Calculations on demicheleite-(Br) (BiSBr) [Pnma] (-3% biaxial strain in the (100) plane) with PBE+D3(BJ) yield an atomic volume of 25.9 Å^3/atom. Experimentally, unstrained BiSBr (Pnma) has a volume of 26.00 Å³/atom (diffraction).
Calculations on TiMnO<sub>2</sub>Br<sub>2</sub> [Pmm2, #25] with rev-vdW-DF2 yield a formation energy per atom of -1.97 eV per atom.
With rVV10, we obtain for CdSnSe2 [P4mm] (on the lattice of CdSnS2) a density of states within about 0.2 eV of the Fermi energy of 0.282 states/eV per atom and an average v<sub>F</sub> of 4.055 10⁵ m/s.
Calculations on LiAlCo4Se8 [F-43m] with revPBE yield a formation energy per atom of -0.41 eV per atom.